Benchmark for MgY4Ni (F-43m)

Lattice constant a. Calculations give 13.65 Å with DFT (PBE). In the lab it is 13.676 Å (X-ray diffraction).